Calculated properties

B3LYP run on γ-CuTi-type TiAg finished: mean atomic volume = 18.0 A^3/atom [measured: TiAg (P4/mmm): volume 17.17 Å³/atom (diffraction)]
HSE run on Cu6Sn5 (space group C2/c) finished: mean atomic volume = 18.0 A^3/atom [measured: volume 17.78 Å³/atom (diffraction)]
MS2 run on cesium magnesium tin selenide Cs2MgSn3Se8 (space group P2_12_12_1, no. 19) finished: mean atomic volume = 35.3 A^3/atom [measured: volume 33.29 Å³/atom (293 K, diffraction)]
HSEsol run on monazite neodymium orthophosphate finished: mean atomic volume = 12.0 A^3/atom [measured: volume 12.14 Å³/atom (diffraction)]
r²SCAN run on KAg2PS4 (space group I-42m, no. 121) finished: mean atomic volume = 22.7 A^3/atom [measured: volume 22.56 Å³/atom (diffraction)]
r²SCAN+D4 run on 1:2 ordered perovskite barium magnesium tantalum oxide finished: mean atomic volume = 13.6 A^3/atom [measured: volume 13.65 Å³/atom (diffraction)]
AM05 run on L12 Cu3Au (space group Pm-3m) finished: mean atomic volume = 12.8 A^3/atom [measured: volume 13.08 Å³/atom (diffraction)]
r²SCAN-L run on trisodium hexafluoroaluminate (Na3AlF6) (space group P2_1/c, no. 14) finished: mean atomic volume = 11.5 A^3/atom [measured: volume 11.72 Å³/atom (diffraction)]
RPBE run on YbP (space group Fm-3m) finished: mean atomic volume = 23.0 A^3/atom [measured: volume 21.39 Å³/atom (diffraction)]
AM05 run on fcc copper finished: mean atomic volume = 11.3 A^3/atom [measured: volume 11.58 Å³/atom (diffraction)]
GGA-PBE run on europium iridium germanide EuIrGe3 (space group I4mm, no. 107) finished: mean atomic volume = 20.1 A^3/atom
GGA-PBEsol run on intermetallic Au2HfAl (space group Fm-3m, no. 225) finished: mean atomic volume = 17.5 A^3/atom
B3LYP run on chalcopyrite copper gallium selenide (space group I-42d, no. 122) finished: mean atomic volume = 23.3 A^3/atom [measured: volume 21.76 Å³/atom (293 K, diffraction)]
vdW-DF3-opt2 run on Rb2In2(Te4O10)(TeO3)2 (space group P-1, no. 2) finished: mean atomic volume = 17.2 A^3/atom [measured: volume 17.27 Å³/atom (298 K, diffraction)]
r²SCAN run on cobalt monoboride (CoB) (space group Pnma, no. 62) finished: mean atomic volume = 7.6 A^3/atom [measured: volume 7.86 Å³/atom (diffraction)]
r²SCAN run on 1T-TiS2 (space group P-3m1) finished: mean atomic volume = 20.3 A^3/atom [measured: volume 18.96 Å³/atom (diffraction)]
SCAN run on NaSi3BO8 (space group P-1) finished: mean atomic volume = 11.2 A^3/atom [measured: volume 11.33 Å³/atom (diffraction)]
GGA-PBEsol run on fluorite CdF2 (space group Fm-3m) finished: mean atomic volume = 13.0 A^3/atom [measured: volume 13.03 Å³/atom (diffraction)]
optB86b-vdW run on cadmium(II) chloride (CdCl2) (space group R-3m, no. 166) finished: mean atomic volume = 24.9 A^3/atom [measured: volume 24.94 Å³/atom (diffraction)]
vdW-DF3-opt2 run on C15 HfV2 (space group Fd-3m, no. 227) finished: mean atomic volume = 15.8 A^3/atom [measured: volume 16.97 Å³/atom (diffraction)]
rev-vdW-DF2 run on matlockite-type bismuthyl chloride finished: mean atomic volume = 18.9 A^3/atom [measured: volume 18.59 Å³/atom (diffraction)]
r²SCAN+D4 run on pyrochlore yttrium dititanate finished: mean atomic volume = 11.6 A^3/atom [measured: volume 11.70 Å³/atom (293 K, diffraction)]
revTPSS run on intermetallic Ti2Ga (space group P6_3/mmc, no. 194) finished: mean atomic volume = 15.7 A^3/atom [measured: volume 16.15 Å³/atom (diffraction)]
MS2 run on palladium ditelluride (PdTe2) (space group P-3m1, no. 164) finished: mean atomic volume = 23.7 A^3/atom [measured: volume 23.90 Å³/atom (113 K, diffraction)]